When Cd2Hg4STe5 [P3m1] is calculated with DFT-LDA (remark: doubtful: it includes the strain energy of another functional's geometry), the E_f is -0.20 eV/atom.

We ran HSE06 hybrid DFT on YRhInGa₄ [P4/mmm] (remark: doubtful: it includes the strain energy of another functional's geometry) and found that its E_f is -0.67 eV/atom.

We ran optPBE-vdW on Cs₅HBr₄ [I4/m] and found that its E_f is -1.71 eV/atom.

We ran r2SCAN meta-GGA on ScHf2Cu3 [P4/mmm] and found that its E_f is -0.15 eV/atom.

We ran DFT-LDA on LiBaOH [P4/nmm] and found that its E_f is -1.75 eV/atom.

When CaPtPb2O6 [Cmmm] is calculated with MS-B86bl, the E_f is -1.11 eV/atom.

When YRhNiB2C [I-4m2] is calculated with DFT-LDA, the E_f is -0.65 eV/atom.

We ran GGA-PBEsol on LiBiW₂O₈ [I4̄] and found that its E_f is -2.03 eV/atom.

We ran r2SCAN meta-GGA on In₂SSe₂ [Cc] and found that its E_f is -0.70 eV/atom.

Experiment gives Sc2S3 (Fddd) a formation enthalpy of -1171.5 kJ/mol (298 K). We ran PET-OMat-S (machine-learned potential) on discandium trisulfide [P2₁/m] and found that its E_f is -1.88 eV/atom.

We ran MACE-MPA-0 (machine-learned potential) on ZrAuGe₂ [P4/nmm] and found that its E_f is -0.45 eV/atom.

We ran TPSS on GaAl2As3 [P31m] (remark: doubtful: it includes the strain energy of another functional's geometry) and found that its E_f is -0.43 eV/atom.

We ran r2SCAN meta-GGA on CoNiP [P4/nmm] and found that its E_f is -0.49 eV/atom.

We ran PET-OMat-S (machine-learned potential) on Hf2Ta3Pt [R-3m] and found that its E_f is -0.33 eV/atom.

When ZnInGaSe₃Te [P1] is calculated with r2SCAN+D3(BJ) (remark: doubtful: it includes the strain energy of another functional's geometry), the E_f is -0.67 eV/atom.

We ran HSE06 hybrid DFT on Sc₂SnN₃ [Immm] and found that its E_f is -1.04 eV/atom.

When La₄CS₂ [Cmmm] is calculated with optB88-vdW, the E_f is -1.40 eV/atom.

We ran PET-MAD-S 1.6+D3(BJ) (machine-learned potential) on LaSc₂Br₃At₆ [Cm] and found that its E_f is -1.50 eV/atom.

When LiCdBiF6 [P3] is calculated with SevenNet-0 (machine-learned potential), the E_f is -2.42 eV/atom.

We ran PET-MAD-S 1.6 (machine-learned potential) on BaLaPd₂Sb₂ [P3̄m1] and found that its E_f is -1.19 eV/atom.

In experiments on BaSi2 (Pnma), the formation enthalpy is -140 kJ/mol (powder, Knudsen effusion vapour pressures). When orthorhombic barium silicide [Pnma] is calculated with vdW-DF3-opt1 (remark: doubtful: it includes the strain energy of another functional's geometry), the E_f is -0.40 eV/atom.

When Ga₄AlSb₅ [Imm2] is calculated with r2SCAN+D3(BJ), the E_f is -0.21 eV/atom.

When Cs₂H₂FCl₃ [Fmm2] is calculated with GGA-PBEsol, the E_f is -1.61 eV/atom.

When KBeP [P-6m2] is calculated with HSE06 hybrid DFT (remark: doubtful: it includes the strain energy of another functional's geometry), the E_f is -0.49 eV/atom.

When HfCuZn [Immm] is calculated with r2SCAN meta-GGA, the E_f is -0.19 eV/atom.

When Mg2Hg5S7 [R3m] is calculated with PBEsol+D3(BJ), the E_f is -0.67 eV/atom.

When AlRh₆Si₄ [P6̄m2] is calculated with r2SCAN+SOC, the E_f is -0.76 eV/atom.

We ran SCAN on KGaPo₂ [I4/mcm] (remark: doubtful: it includes the strain energy of another functional's geometry) and found that its E_f is -0.52 eV/atom.

When BaIn4Bi2 [C2/m] is calculated with PET-OMAD-S (machine-learned potential) (remark: doubtful: it relaxed to a cell whose proportions differ from the given one's by over 8%), the E_f is -0.26 eV/atom.

We ran vdW-DF3-opt1 on InGa₃PAs₃ [Pmm2] and found that its E_f is -0.28 eV/atom.

We ran MACE-MPA-0 (machine-learned potential) on Y₂Mn₂CoRuGe₄ [C222] and found that its E_f is -0.58 eV/atom.

When Fr₂Li₂Hg₂Te₃Se [C2] is calculated with r2SCAN meta-GGA, the E_f is -0.93 eV/atom.